{"compound": "PtCuAl2", "space_group": "P4/mmm", "method": "PET-OMat-S (machine-learned potential)", "Hill shear modulus [GPa]": 33.66, "E_Hill [GPa]": 93.73, "C11 [GPa]": 151.4, "C12 [GPa]": 142.2, "C13 [GPa]": 129.3, "C33 [GPa]": 214.4}
{"compound": "monoclinic NaScMn₄As₄", "space_group": "C2/m", "system": "biaxially strained by +2% in the (010) plane", "method": "DFT-PBEsol", "longest As–neighbour distance in the first coordination sphere [Å]": 3.018, "ε⊥ (normal to the (010) plane) [%]": -2.361}
{"compound": "In4GaPAs4", "space_group": "I-4m2", "method": "HSE03", "computed direct band gap [eV]": 0.563}
{"compound": "tetragonal Ga₇AlAs₈", "space_group": "P4̄m2", "method": "PBE+D3", "remark": "doubtful: it includes the strain energy of another functional's geometry", "formation energy per atom [eV atom⁻¹]": -0.4}
{"compound": "monoclinic Bi₃SbS₂Te₄", "space_group": "Cm", "system": "[100], [010] shear strain component = +3.38%", "method": "DFT (LDA)", "strain energy [meV atom⁻¹]": 2.951, "τ [GPa]": 0.932}
{"compound": "hexagonal TiHI", "space_group": "P6₃/mmc", "method": "DFT-PBE", "density [g/cc]": 3.912, "nearest-neighbor distance averaged over all atoms [Å]": 2.153, "lattice constant a [Å]": 4.856, "c lattice constant [Å]": 7.310, "average nearest-neighbor distance at the 2-coordinate Ti site [Å]": 1.827}
{"compound": "2H-silicon carbide", "space_group": "P6₃mc", "system": "biaxially strained by -0.75% in the (0001) plane", "method": "PET-OMat-S (machine-learned potential)", "remark": "without LO-TO splitting", "highest-frequency Γ mode without LO–TO splitting [1/cm]": 814, "expt.": "unstrained SiC (3-layer polytype, F-43m): highest zone-centre phonon = 795 cm⁻¹ (Raman)"}
{"compound": "Li5NCl2", "space_group": "R-3m", "system": "-1.5% uniaxial strain along [1-100]", "method": "optB88-vdW", "computed direct band gap [eV]": 2.136}
{"compound": "In3P2As", "space_group": "I-4m2", "method": "WC", "mean atomic volume [Å³ per atom]": 26}
{"compound": "monoclinic Ga₃AlN₄", "space_group": "Cm", "system": "-1.5% axial strain in the [001] direction", "method": "DFT-PBEsol", "lattice constant a [Å]": 11.63, "lattice constant b [Å]": 3.180, "c lattice constant [Å]": 5.394, "density [g/cc]": 5.487, "nearest-neighbor distance averaged over all atoms [Å]": 1.913, "shortest Ga–X distance (X in the first shell) [Å]": 1.926}
{"compound": "monoclinic HZO (HfZrO₄)", "space_group": "Pc", "method": "DFT-PBEsol", "electron effective mass m* [m_e]": 2.05}
{"compound": "scheelite-type sodium lanthanum tungstate", "space_group": "I4̄", "system": "+2% axial strain in the [001] direction", "method": "DFT-PBE", "mean atomic volume [Å³ per atom]": 15}
{"compound": "trigonal Nb₂SnO₆", "space_group": "P3̄m1", "system": "under 4 GPa pressure", "method": "DFT-PBEsol", "hole effective mass (harmonic mean over directions) [m_e]": 1.459}
{"compound": "Ge2InGaTe5", "space_group": "P3m1", "method": "DFT (LDA)", "density of electronic states g(E) within roughly 0.2 eV on either side of the Fermi level [states/eV per atom]": 0.339}
{"compound": "PbCdSSe", "space_group": "Pmm2", "method": "DFT-PBEsol", "mean atomic volume [Å³ per atom]": 31}
{"compound": "orthorhombic PdCo₁₁", "space_group": "Pmm2", "system": "under 10 GPa pressure", "method": "DFT (LDA)", "magnetization M [μB/atom]": 1.4}
{"compound": "trigonal Ba₂OTe", "space_group": "P3m1", "system": "under 4.5 GPa pressure", "method": "DFT-PBE", "remark": "without LO-TO splitting", "highest-frequency Γ mode without LO–TO splitting [1/cm]": 344}
{"compound": "Mo2S3Se", "system": "sheet, +1.2% biaxial strain in its plane", "method": "DFT-r2SCAN", "computed direct band gap [eV]": 1.573}
{"compound": "trigonal Cd₂SeTe", "space_group": "P3m1", "method": "PET-MAD-S 1.6+D3(BJ) (machine-learned potential)", "C44 [GPa]": 4.79, "polycrystalline Poisson's ratio ν (Hill average)": 0.412, "vL (polycrystal) [km/s]": 3.076, "polycrystalline transverse sound velocity [km/s]": 1.187, "elastic-constant Debye temperature TD [K]": 127.0}
{"compound": "rhombohedral LaIr₃", "space_group": "R3̄m", "system": "under 8 GPa pressure", "method": "DFT-r2SCAN", "lattice constant a [Å]": 5.324, "c lattice constant [Å]": 26.30, "density [g/cc]": 16.57, "nearest-neighbor distance averaged over all atoms [Å]": 2.728, "shortest La–X distance (X in the first shell) [Å]": 3.074, "longest La–neighbour distance in the first coordination sphere [Å]": 3.682, "expt.": "LaIr3 (rhombohedral PuNi3 type, R-3m) at ambient pressure: a = 5.32, c = 26.34 Å (hexagonal setting, diffraction)"}
{"compound": "α-vanadia", "space_group": "Pmmn", "system": "biaxially strained by -3.6% in the (001) plane", "method": "DFT-r2SCAN", "mean atomic volume [Å³ per atom]": 13, "expt.": "unstrained V2O5 (Pmmn): volume = 12.65 Å³/atom (diffraction)"}
{"compound": "hexagonal Hf₅MnSn₃", "space_group": "P6₃/mcm", "method": "DFT-PBE", "mean atomic volume [Å³ per atom]": 21}
{"compound": "cubic Cu₄ICl₃", "space_group": "P4̄3m", "method": "DFT (LDA)", "electron effective mass m* [m_e]": 0.18}
{"compound": "Cr2V4O11", "space_group": "C2/m", "method": "DFT-r2SCAN", "maximum local spin moment [μB]": 3.150}